DFT results

Ba2B10O17 (space group P-1) by DFT (PBE) (remark: it relaxed far from the starting structure) -> volume 11.3 Å³/atom; vs measured: volume 10.64 Å³/atom (296 K, diffraction)
Cu2CdSiS4 (space group Pmn21) by r2SCAN+rVV10 -> volume 18.9 Å³/atom; vs measured: volume 19.24 Å³/atom (diffraction)
antifluorite Na2Se (space group Fm-3m, no. 225) by r2SCAN-L -> volume 25.5 Å³/atom; vs measured: volume 26.31 Å³/atom (diffraction)
full-Heusler Mn2VGa by r2SCAN meta-GGA -> volume 13.9 Å³/atom; vs measured: volume 14.15 Å³/atom (diffraction)
beta-NaFeO2 by r2SCAN+D4 -> volume 13.9 Å³/atom; vs measured: volume 13.60 Å³/atom (diffraction)
hexagonal Bi2Ge3O9 (space group P6_3/m, no. 176) by BEEF-vdW -> volume 16.2 Å³/atom; vs measured: volume 14.86 Å³/atom (diffraction)
wurtzite BeO (space group P6_3mc, no. 186) by HSE06 hybrid DFT -> volume 6.8 Å³/atom; vs measured: volume 6.90 Å³/atom (diffraction)
Yb2CdS4 thiospinel by revTPSS -> volume 24.9 Å³/atom; vs measured: volume 24.24 Å³/atom (diffraction)
rutile-type IrO2 by MS2 -> volume 10.6 Å³/atom; vs measured: volume 10.68 Å³/atom (diffraction)
monoclinic Eu2O2(SO4) (space group C2/c, no. 15) by vdW-DF-cx -> volume 12.4 Å³/atom; vs measured: volume 12.36 Å³/atom (diffraction)
delta-YH2 (space group Fm-3m, no. 225) by HSE06+D3 -> volume 11.2 Å³/atom; vs measured: volume 12.02 Å³/atom (diffraction)
ceria (CeO2) (space group Fm-3m) by B3LYP -> volume 13.6 Å³/atom; vs measured: volume 13.20 Å³/atom (diffraction)
natalyite (NaVSi2O6) by LAK -> volume 10.8 Å³/atom; vs measured: volume 10.70 Å³/atom (diffraction)
cubic Laves phase YAl2 by HSE06 hybrid DFT -> volume 20.3 Å³/atom
GdAgGe (space group P-62m) by revPBE -> volume 22.0 Å³/atom; vs measured: volume 20.92 Å³/atom (diffraction)
orthorhombic GdPt (space group Pnma, no. 62) by revPBE -> volume 23.4 Å³/atom; vs measured: volume 22.25 Å³/atom (diffraction)
monoclinic KZn4(BO3)3 (space group P2/c, no. 13) by HSE06 hybrid DFT -> volume 13.0 Å³/atom; vs measured: volume 12.70 Å³/atom (diffraction)
Ag8GeS6 (space group Pna21) by revPBE (remark: it relaxed far from the starting structure) -> volume 21.9 Å³/atom; vs measured: volume 19.99 Å³/atom (diffraction)
Ca4Al6WO16 (space group I-43m) by vdW-DF2 -> volume 15.9 Å³/atom; vs measured: volume 14.85 Å³/atom (diffraction)
Ti2GeC MAX phase (space group P6_3/mmc, no. 194) by r2SCAN, at 300 K with vibrations -> volume 13.4 Å³/atom
fcc Cs by r2SCAN0 -> volume 125.4 Å³/atom; vs measured: Cs (Im-3m): volume 111.66 Å³/atom (78 K, diffraction)
B2 PdAl by vdW-DF2 -> volume 15.5 Å³/atom
tetragonal Ba2Cu3O4Cl2 (space group I4/mmm, no. 139) by r2SCAN+D4 -> volume 19.1 Å³/atom; vs measured: volume 19.10 Å³/atom (diffraction)
tetragonal LuAu2 (space group I4/mmm, no. 139) by DFT (PBEsol) -> volume 19.3 Å³/atom
antifluorite Rb2O by vdW-DF2 -> volume 27.9 Å³/atom; vs measured: volume 25.52 Å³/atom (diffraction)
CoP (space group Pnma) by r2SCAN+D4 -> volume 11.2 Å³/atom; vs measured: volume 11.66 Å³/atom (diffraction)
cubic antiperovskite MgNi3C by BEEF-vdW -> volume 11.3 Å³/atom
orthorhombic LaFeO3 (space group Pnma, no. 62) by AM05 -> volume 11.2 Å³/atom; vs measured: volume 12.11 Å³/atom (diffraction)
monoclinic CoP2 (space group P2_1/c, no. 14) by RPBE -> volume 13.3 Å³/atom
C15 SmRh2 by vdW-DF3-opt2 -> volume 17.9 Å³/atom; vs measured: volume 17.86 Å³/atom (diffraction)
triclinic K2Mn(SO4)2·2H2O (space group P-1, no. 2) by vdW-DF2 -> volume 12.5 Å³/atom; vs measured: volume 11.94 Å³/atom (diffraction)
CsCl-type HfRu by HSE06+D3 -> volume 16.2 Å³/atom; vs measured: volume 16.90 Å³/atom (diffraction)